formula	space group	case	method	mean atomic volume [Å^3/atom]	experimental value
W9C4	R32	-	r2SCAN meta-GGA	13	-
Y6BiS3	#11	-	r²SCANh	26	-
InGa15As12P4	#160	-	r²SCANh	22	-
NbSiO4	#141	-	r2SCAN meta-GGA	11	-
SrCuBi	P63/mmc	-	r²SCAN+rVV10	27	-
Ac2InTe	Cmcm	-	r²SCAN+rVV10	37	-
face-centered cubic Ac	-	-	r2SCAN meta-GGA	46	-
CdThMo3O12	#176	-	r2SCAN meta-GGA	16	volume = 15.54 Å³/atom (diffraction)
Hf4CuN2	#63	-	r2SCAN meta-GGA	15	-
Cu	-	non-spin-polarized	r2SCAN meta-GGA	11	Cu (Fm-3m): volume = 11.50 Å³/atom (diffraction)
Rh7Te10	#2	-	r2SCAN meta-GGA	23	-
LaMgAl3O7	Cmm2	-	r2SCAN meta-GGA	12	-
SmTl2	#65	-	r2SCAN meta-GGA	28	-
Ni5InAl2	#65	-	r2SCAN meta-GGA	12	-
Sc2Ni3Ge4	#64	-	r2SCAN meta-GGA	15	-
CaHf27Zr26N54	#2	-	r2SCAN meta-GGA	12	-
Rh2SnAs	Pmn21	-	r2SCAN meta-GGA	17	-
SrLa7Ti8Sb8O48	C2	-	r²SCANh	14	-
Y5SnSe5	#12	-	r2SCAN meta-GGA	27	-
Bi3SnS6	#36	-	r²SCAN+rVV10	25	-
Cu2ZnAl	#25	-	r2SCAN meta-GGA	13	-
Pd2CdSi	#63	-	r2SCAN meta-GGA	16	-
LiCd24Be7Se32	#215	-	r²SCAN+rVV10	25	-
La4Ga2O	I4/mmm	-	r2SCAN meta-GGA	28	-